DFT results

NbRuB [Pmma] was studied in r²SCAN, where its volume per atom equals 12.2 Å3/atom.
rock salt rubidium chloride was studied in r²SCAN, where its r2SCAN electronic dielectric constant equals 2.28. As measured, RbCl (Fm-3m) has an electronic permittivity of 2.19 (NaCl structure, square of refractive index).
K2SiF6 (potassium silicofluoride) [P-3m1] was studied in a fit to the RPA's screening (on r²SCAN's bands), where its inverse range of the dielectric screening equals 1.52 Å⁻¹.
Within r²SCAN, SmAgTe2 [P-3m1] is found to have a density of 7.17 g/cm^3 and an energy relative to competing phases of 16 meV atom⁻¹.
KSnSb [P63mc] was studied in the RPA on formation and cohesion (on PBEsol's orbitals) (remark: from white Sn), where its RPA energy of formation ΔEf equals -0.41 eV atom⁻¹.
Within r²SCAN+rVV10, Zn2(OH)4·5H2O [C2] is found to have a density of 2.42 g/cm^3, an energy relative to competing phases of 32 meV atom⁻¹ and a cohesive energy of 3.60 eV atom⁻¹.
Within r²SCAN, Cs5AuSn4 [P21] is found to have an E_form of -0.37 eV atom⁻¹.
GeS2 (germanium(IV) sulfide) [Pmc21] was studied in GGA-PBE, where its volume per atom equals 28.6 Å3/atom. Measurements on GeS2 (I-42d) find a volume of 22.88 Å³/atom (diffraction).
Within r²SCAN, Tc4Al11 [C2/m] is found to have a density of 5.28 g/cm^3, an energy relative to competing phases of 80 meV atom⁻¹, a cohesive energy of 4.73 eV atom⁻¹ and a D(EF) of 0.20 per eV per atom.
BiC6F3 [P-1] was studied in r²SCAN+rVV10, where its E_form equals -1.03 eV atom⁻¹.
Within r²SCAN, SrCdSiS4 [I-4] is found to have a total magnetic moment per atom of 0.00 μB per atom.
Within r²SCAN+rVV10, TlAuS2 [P4/mbm] is found to have a density of 7.98 g/cm^3, an energy relative to competing phases of 10 meV atom⁻¹, a cohesive energy of 3.31 eV atom⁻¹ and a D(EF) of 0.04 per eV per atom.
SrCuFeF7 [C2/c] was studied in a test of r²SCAN's magnetic order (no splitting calculated), where its average altermagnetic spin splitting (HSE06) equals 0.000 eV.
TiBeSi2 [I4/mmm] was studied in r²SCAN, where its volume per atom equals 13.0 Å3/atom.
BaCuB2O5 [Pmmm] was studied in r²SCAN, where its total magnetic moment per atom equals 0.00 μB per atom.
Within r²SCAN linear response, Monte Carlo, ScCoSn [P42/mmc] (transition: Néel) is found to have a T_N (linear response) of 406 K.
Hf3Zr4Co2B10 [Cmmm] (spin-restricted) was studied in r²SCAN, where its E_form equals -0.86 eV atom⁻¹.
Within GGA-PBE, Cr2F5 (chromium(II,III) fluoride) [C2/c] is found to have a density of 3.46 g/cm^3, an energy relative to competing phases of 54 meV atom⁻¹ and a cohesive energy of 4.47 eV atom⁻¹.
Cs3PS4 [I-43m] was studied in HSE, where its calculated minimum vertical gap between the valence and conduction bands equals 3.88 eV.
Within HSE, Bi2Th3O8I2 [I4/mmm] is found to have a calculated energy band gap of 2.41 eV.
Sr2CuBS4 [Fddd] was studied in GGA-PBE, where its volume per atom equals 21.2 Å3/atom.
Within r²SCAN, Ba3BiAs [R3c] is found to have a density of 4.85 g/cm^3 and a cohesive energy of 3.47 eV atom⁻¹.
Within GGA-PBE, Sc2MnRh5B2 [P4/mbm] is found to have a volume per atom of 13.4 Å3/atom. In experiments on it, the volume is 13.43 Å³/atom (diffraction).
Within r²SCAN, KRh6Ge4 [P-6m2] is found to have a density of 9.12 g/cm^3, a cohesive energy of 4.92 eV atom⁻¹ and a D(EF) of 0.474 per eV per atom.